Simulation summary

Crystal, Space group, Case, Method, Result, experimental value
Hg₃Zn₃STe₅, "P3m1, No. 156", "Cu_{Zn} (site 2 of 3), Cu doping level: 11.1%", DFT (r2SCAN), lattice constant a 4.367 Å; lattice constant c 21.84 Å; mean distance from the doped site to its 4 nearest neighbours 2.591 Å; change in volume per atom -1.164 %, -
Co, "Fm3̄m, No. 225", -, DFT (PBEsol), lattice constant a 3.471 Å, "a = 3.55 Å (fcc (β), 293 K)"
CuGaS2, Pmn21, -, PBE+D3(BJ), lattice constant a 3.774 Å; lattice constant b 7.480 Å; lattice constant c 5.290 Å, -
HfWO₅, "C2, No. 5", -, DFT (r2SCAN), lattice constant a 12.89 Å; lattice constant b 4.881 Å; lattice constant c 5.575 Å, -
MgAg2Cd, Fm-3m, -, DFT (PBEsol), lattice constant a 6.588 Å, a = 6.639 Å (diffraction)
WSSe, "Imm2, No. 44", -, PBE+D3(BJ), lattice constant a 3.217 Å; lattice constant b 25.14 Å; lattice constant c 5.563 Å; density 8.706 g/cm³; mean distance to the nearest neighbour 2.449 Å; mean spacing of the layers 6.286 Å, -
Cd3SSe2, P3m1, "Sb substituting for Cd (site 6 of 6), 1 in 18", DFT (PBEsol), lattice constant a 4.249 Å; lattice constant c 21.07 Å; mean distance from the doped site to its 4 nearest neighbours 2.809 Å; change in volume per atom 1.372 %, -
BiSb₃SeTe₅, -, nanosheet, DFT (PBEsol), lattice constant a 4.221 Å; lattice constant b 7.312 Å; height between the outermost atoms 7.365 Å, -
rock-salt HfN, "Fm3̄m, No. 225", "S_{N}, on 1 of 16 sublattice sites", DFT (PBE), lattice constant a 4.590 Å; mean distance from the doped site to its 6 nearest neighbours 2.467 Å; change in volume per atom 3.104 %, -
In₂Al₂N₃As, "Pm, No. 6", "Te_{As}, on 1 of 4 sublattice sites", DFT (PBEsol), lattice constant a 5.667 Å; lattice constant b 3.543 Å; lattice constant c 6.257 Å; mean distance from the doped site to its 4 nearest neighbours 2.636 Å; change in volume per atom 2.322 %, -
CuPt-ordered In₀.₅Al₀.₅P, -, "Hg_{In}, on 1 of 7 sublattice sites", DFT (PBEsol), lattice constant a 3.989 Å; lattice constant c 19.79 Å; mean distance from the doped site to its 4 nearest neighbours 2.506 Å; change in volume per atom -0.386 %, -
FeNbO4, F222, -, DFT (PBE), lattice constant a 5.465 Å; lattice constant b 5.467 Å; lattice constant c 10.08 Å, -
LaTeCl, "P4/nmm, No. 129", -, DFT (r2SCAN), lattice constant a 4.558 Å; lattice constant c 8.312 Å, "a = 4.517, c = 8.274 Å (X-ray diffraction)"
MoSSe, "Cm, No. 8", -, PBE+D3(BJ), lattice constant a 25.46 Å; lattice constant b 3.210 Å; lattice constant c 5.556 Å; β of the conventional cell 102.5 °, -
FeNi₂, "P2/m, No. 10", -, DFT (PBEsol), lattice constant a 4.290 Å; lattice constant b 2.468 Å; lattice constant c 6.047 Å; density 8.986 g/cm³; mean distance to the nearest neighbour 2.443 Å; β of the conventional cell 90.52 °, "FeNi2 (awaruite, Pm-3m): density 8.1 g/cm³ (natural mineral, specific gravity, minor Co, S and SiO2)"
Zn2SeTe, P2, -, DFT (PBEsol), lattice constant a 7.112 Å; lattice constant b 4.107 Å; lattice constant c 9.272 Å, -
ordered Sn₀.₅Ge₀.₂₅Si₀.₂₅, "Cm, No. 8", -, DFT (PBEsol), lattice constant a 5.986 Å; lattice constant b 5.507 Å; lattice constant c 6.028 Å; density 6.414 g/cm³; mean distance to the nearest neighbour 2.637 Å; β of the conventional cell 118.2 °, -
thortveitite-type In₂Si₂O₇, -, -, DFT (PBEsol), lattice constant a 6.634 Å; lattice constant b 8.659 Å; lattice constant c 4.731 Å; β of the conventional cell 102.6 °, "a = 6.626, b = 8.604, c = 4.707 Å (single crystal, 300 K, single-crystal X-ray diffraction, on the paper's own axes)"
CdZrSb₂, "P3m1, No. 156", "Cu_{Cd}, Cu doping level: 25%", DFT (PBE), lattice constant a 4.741 Å; lattice constant c 6.068 Å; mean distance from the doped site to its 4 nearest neighbours 2.699 Å; change in volume per atom -3.839 %, -
SrBiS₂F, "P4/nmm, No. 129", -, r2SCAN+D3(BJ), lattice constant a 4.028 Å; lattice constant c 13.91 Å; density 5.586 g/cm³; mean distance to the nearest neighbour 2.555 Å; mean spacing of the layers 13.91 Å, "a = 4.079, c = 13.814 Å (300 K, diffraction)"
Hf3ReS8, P-6m2, -, PBE+D3(BJ), lattice constant a 3.431 Å; lattice constant c 23.89 Å, -
AgCuGa₂Se₄, "I4̄, No. 82", "Cd_{Ag}, on 1 of 4 sublattice sites", DFT (PBE), lattice constant a 5.870 Å; lattice constant c 11.47 Å; mean distance from the doped site to its 4 nearest neighbours 2.681 Å; change in volume per atom 1.654 %, -
hexagonal LaCl3, P63/m, "Br substituting for Cl, 1 in 18", DFT (PBE), lattice constant a 7.606 Å; lattice constant c 4.380 Å; mean distance from the doped site to its 11 nearest neighbours 3.389 Å; change in volume per atom 0.990 %, -
Se, P3121, "Sb substituting for Se, 11.1% Sb", PBE+D3(BJ), lattice constant a 4.055 Å; lattice constant c 5.158 Å; mean distance from the doped site to its 2 nearest neighbours 2.669 Å; change in volume per atom -0.075 %, -